orthorhombic LaAuSe2 (space group #58), (010) biaxial strain, ε = -1.5% by optB88-vdW → V/N 28.2 Å3/atom
Mg2SiO4 (space group Fd-3m), +3% biaxial strain in the (110) plane by rigid-ion Morse (force field) → V/N 10.1 Å3/atom [measured: unstrained Mg2SiO4 (Fd-3m): volume 9.36 Å³/atom (diffraction)]
MoSiSb (space group I4mm) by TM → V/N 16.6 Å3/atom
monoclinic In3GaTeS3 (space group #6), (001) biaxial strain, ε = +1% by PET-MAD-S 1.6 (machine-learned potential) → V/N 26.4 Å3/atom